Formula	Functional	Result	experiment
B2 ScCu	GGA-PBE	cell volume per atom 17.3 Å³ per atom	volume 17.26 Å³/atom (diffraction)
alpha-YAl3	GGA-PBE	magnetic moment per atom 0.00 Bohr magnetons per atom	-